Crystal  Space group  System  lab value  Functional  Remark  Result
Mo₂SBr₂  Cmcm  -  a = 17.27, b = 6.58, c = 11.9 Å (single crystal, 297 K, single-crystal X-ray diffraction, on the paper's own axes)  r²SCAN+D3(BJ)  -  lattice constant a 17.40 Å; lattice constant b 6.612 Å; lattice constant c 11.96 Å
stishovite (SiO₂)  -  (110) slab, 6.0 Å film  SiO2 (amorphous): mean surface energy = 0.26 J/m² (296 K, total surface energy (enthalpy), heat of solution)  r2SCAN  -  surface energy 1.10 J/m2
ZrSn2PtSe8  P2/m  sheet, 2 layers  -  PBE+D3(BJ)  -  cleavage energy 0.38 J/m2
Hf₃S₄Se₂  -  2D form  -  HSE06@PBE  -  electron affinity 4.62 eV
Cs₂CrFeCl₆  C2/m  -  -  LDA+U  -  magnetic moment 0.80 μB/atom
ZnGe2SiTe2  R3m  sheet, 1 layer  -  LDA  -  cleavage energy 0.46 J/m2
FeSe2  Pa-3  (001) surface, 11.4 Å film  -  r2SCAN  doubtful  ionization potential 5.08 eV
Pd₅TlAs  P4/mmm  neutral missing Tl atom (VTl), 28-atom cell  -  PBE  -  density of states within about 0.4 eV of the Fermi level 0.341 states/eV per atom
PbSiGe₂  P4̄m2  -  -  PBE  -  density 5.843 g/cm³; mean distance to the nearest neighbour 2.547 Å; mean distance from Si to its 4 nearest neighbours 2.490 Å; mean distance from Pb to its 4 nearest neighbours 2.719 Å
CaIn2  P63/mmc  (11-20) surface, 9.7 Å film  -  LDA  -  work function 3.88 eV
Ti2HfCN2  I4/mmm  (110) surface, 6.6 Å film  -  revPBE  -  work function 2.71 eV
AgCuPdSn  Pmn2₁  (100) slab, 6.8 Å film  -  PBE  doubtful: it includes the strain energy of another functional's geometry  surface energy 0.72 J/m2
MgCd₂Cl₆  P3̄1m  -  -  WC+SOC  doubtful  hole mass (harmonic mean over directions) 1.378 m_e
ordered In₀.₅Al₀.₅N  P3m1  (112̄0) slab, 10.0 Å film  -  HSE06@PBE  -  electron affinity 4.08 eV
CuCr2Se4  I41/amd  Zn substituting for Cu, 1 in 4  -  MS2  -  density of states within about 0.4 eV of the Fermi level 0.275 states/eV per atom; spin polarisation near the Fermi level 51.11 %; net spin moment of the cell 21.91 μB; largest spin moment on one atom 2.897 μB
MnFeCo₃Ni₃  P4̄m2  -  -  PBEsol  -  density of states within about 0.4 eV of the Fermi level 1.236 states/eV per atom; spin polarisation near the Fermi level -2.84 %; largest spin moment on one atom 2.755 μB